NbCr2Si6 [C222]
functional: MACE-MPA-0 (machine-learned potential)
E_f: -0.37 eV/atom

RhCo [R-3m]
functional: PBE
cell length a: 2.641 Å
lattice parameter c: 12.72 Å
ρ_calc: 10.50 g cm⁻³
avg. NN distance r_NN: 2.611 Å
shortest Rh–neighbor distance in the first coordination shell: 2.611 Å
largest Rh–ligand distance in the first coordination shell: 2.641 Å

YGa2AlN4 [Pm]
functional: PBEsol
mean atomic volume: 12.7 A^3/atom

wurtzite magnesium sulfide [P63mc]
functional: WC
CBM effective mass: 0.25 m₀

PdZn [Pm-3m], on the lattice of AuZn
functional: PBEsol
avg. NN distance r_NN: 2.705 Å
average Pd-site bond length (8 nearest neighbors): 2.705 Å

MgZn2O3 [Cm], -1% uniaxial strain along [010]
functional: HSE06@PBE
computed band gap: 3.13 eV
observed: MgZn2O3 (alloy, P63mc): band gap = 3.99 eV (film, optical transmission)

IrCoNi2Si4 [Pm], -1.2% biaxial strain in the (001) plane
functional: PET-MAD-S 1.6 (machine-learned potential)
energy relative to the unstrained structure: 3.582 meV per atom
average of the two in-plane principal stresses (tension taken as positive): -3.900 GPa

Ti2Ni [Fd-3m], +2.4% uniaxial strain along [001], other dimensions held
functional: PBEsol
electronic DOS in a window of about ±0.4 eV centered on the Fermi energy: 1.485 states/eV per atom
energy relative to the unstrained structure: 5.189 meV per atom
uniaxial stress (tension positive): 4.808 GPa